Computed values

Task: estimate the GGA-PBEsol result for AlSc3N4 [C2/m].
Answer: computed E_gap 0.18 eV

Q: What does GGA-PBEsol give for PbGe7 [P3m1] (+1.2% [1-100] uniaxial strain)?
A: The computed E_gap is 0.00 eV.

Task: estimate the GGA-PBEsol result for NbCrN2 [P4/mmm] (spin-paired calculation).
Answer: computed E_gap 0.00 eV

Q: What does DFT-LDA give for a 2D form of V2O5 (uniaxial strain of +3% parallel to the shortest primitive vector)?
A: The computed E_gap is 1.84 eV.

Q: What does PBE0@PBE give for AlGaB2N4 [Cm] (+1.5% [001] uniaxial strain)?
A: The computed E_gap is 5.88 eV.

Experiment gives RuGe (P213) a band gap of 0.15 eV (B20 cubic, ceramic, electrical resistivity).
Q: What does mBJ give for B20 RuGe [P2_13]?
A: The computed E_gap is 0.17 eV.

When BN (R3m) is measured, the optical gap is 5.95 eV (3-layer polytype, 8 K, micro-photoluminescence).
Task: estimate the PBEsol0 result for rhombohedral BN.
Answer: computed E_gap 6.04 eV

Task: estimate the DFT-LDA result for CdSnSe2 [P3m1].
Answer: computed E_gap 0.55 eV

Q: What does rev-vdW-DF2 give for HfMoS4 [P-6m2]?
A: The computed E_gap is 0.00 eV.

Task: estimate the HSE06@PBE result for Pb2AsI [Amm2] (pressure: 2 GPa).
Answer: computed E_gap 0.44 eV

As measured, Si3N4 (amorphous) has a band gap of 5.0 eV (298 K).
Q: What does HSE06@PBE give for β-Si3N4 [P6_3/m]?
A: The computed E_gap is 5.71 eV.

Experimentally, TaLiO3 (R3c) has a band gap of 4.8 eV.
Q: What does GW (G0W0 from PBE) give for TaLiO3 [P4/mbm]?
A: The computed E_gap is 3.61 eV.

Task: estimate the PBE+U result for Ta3VO10 [P4mm].
Answer: computed E_gap 0.30 eV

In experiments on LuLaO3 (Pnma), the optical gap is 5.6 eV (at an unstated temperature, on a single crystal).
Q: What does GW (G0W0 from PBE) give for LuLaO3 [P3m1] (remark: doubtful)?
A: The computed E_gap is 4.69 eV.

Task: estimate the PBE0@PBE result for Be2CaCS [P3m1].
Answer: computed E_gap 2.83 eV

Q: What does HSE06@PBE give for cubic perovskite MgCsF3?
A: The computed E_gap is 8.78 eV.